Computed values

## Na2AgSb in No. 63
r2SCAN+rVV10 with independent particles and r2SCAN+rVV10's gap, at long wavelengths results
long-wavelength birefringence in the independent-particle approximation: 0.817
zero-frequency IPA refractive index n(0): 3.37

## TiNb2Cd in No. 35
r2SCAN+rVV10 results
remark: the magnetic order is undecided
maximum magnetic moment on an individual atom: 0.59 μ_B
J_s: 0.00 T
absolute DOS spin polarization at E_F: 0.0 %
E(lowest non-FM order) − E(FM): -3.1 meV per magnetic atom

## Rb2Tl2TiO4 in P21/c
r2SCAN+rVV10 results
mass density: 5.87 g/cm3
decomposition energy ΔE_d (compound minus competing phases): 62 meV/atom
crystal binding energy relative to isolated atoms: 4.47 eV per atom

## PdAuAl in No. 123
r2SCAN meta-GGA results
E_f: -0.54 eV per atom

## KLi2Ni2N2 in No. 65
r2SCAN+rVV10 results
E_f: -0.33 eV per atom

## C4H2N2 in No. 2
HSE06+D3 results
average volume per atom: 12.3 Å3/atom

## PbBe2N2 in No. 140
r2SCAN meta-GGA results
magnetization M: 0.00 μB/atom

## Na3In2As3 in No. 59
HSE06 hybrid DFT results
calculated E_g: 0.27 eV

## LiScZrRu in No. 216
DFT (PBE) results
mass density: 5.75 g/cm3
decomposition energy ΔE_d (compound minus competing phases): 11 meV/atom
crystal binding energy relative to isolated atoms: 5.00 eV per atom
total DOS at the Fermi energy: 0.71 per eV per atom

## SrIn2C4 in No. 191
r2SCAN+rVV10 results
E_f: -0.17 eV per atom

## BaBiO2I in No. 63
r2SCAN, at 300 K with vibrations results
r2SCAN volume at 300 K including vibrational effects: 26.03 Å3/atom
measured: volume = 24.69 Å³/atom (diffraction)

## Lu2CSb in No. 194
r2SCAN meta-GGA results
E_f: -0.82 eV per atom

## ZrTe4 in No. 124
DFT (PBEsol) results
logarithmic average phonon frequency ω_log: 10.0 meV
twice the first moment of the Eliashberg function α²F(ω): 61 meV²

## Li3NbS4 in No. 215
r2SCAN+D3 results
mass density: 1.90 g/cm3
measured: Li3NbS4 (rock salt): density = 2.92 g/cm³ (powder, mechanochemically prepared, may contain amorphous phase, gas pycnometry)

## PbF2 in Amm2
r2SCAN meta-GGA results
largest squared coupling factor of the longitudinal thickness mode: 34.0 %
d_33,max: 52.2 pC/N
maximum longitudinal piezoelectric constant e_33: 2.50 C/m²
max. clamped-film piezoelectric constant e31,f: 1.29 C/m²
highest longitudinal piezoelectric g constant: 162.2 mV m/N
highest thin-film figure of merit for energy harvesting (e31,f²/ε): 4.7 GPa

## Ni2CuBe2Si in No. 164
r2SCAN meta-GGA results
line resistivity at 8 nm linewidth and 300 K (square cross-section, r2SCAN): 15.5 uOhm cm

## K2SnI4 in No. 12, gap: HSE06, wavelength: 589, thickness: 500
r2SCAN with independent particles and HSE06's gap results
difference in optical absorption threshold between polarizations: 1.15 eV
abs. coeff. (589 nm): 0.00 per μm
maximum theoretical power conversion efficiency (PCE) of a solar absorber layer 500 nm thick: 8.7 %
ε_∞ (IPA): 3.74

## La2SnSe4 in No. 24
r2SCAN+rVV10 results
magnetization M: 0.00 μB/atom

## LiH3F4 in No. 146
r2SCAN meta-GGA results
mass density: 1.25 g/cm3

## K3SbS4 in No. 42
r2SCAN+rVV10 results
mass density: 2.70 g/cm3
crystal binding energy relative to isolated atoms: 3.31 eV per atom

## Sc3BeC4 in Immm
r2SCAN meta-GGA results
magnetization M: 0.00 μB/atom

## Na3Al3(BO3)4 in No. 219
r2SCAN meta-GGA results
mass density: 2.01 g/cm3
decomposition energy ΔE_d (compound minus competing phases): 18 meV/atom
crystal binding energy relative to isolated atoms: 6.07 eV per atom

## Ca2Pb7F18 in No. 136
PBEsol, of the electrons alone, at long wavelengths results
RI: 1.787
Δn: 0.000

## InCrS3 in No. 161
r2SCAN meta-GGA results
mass density: 4.49 g/cm3
crystal binding energy relative to isolated atoms: 3.80 eV per atom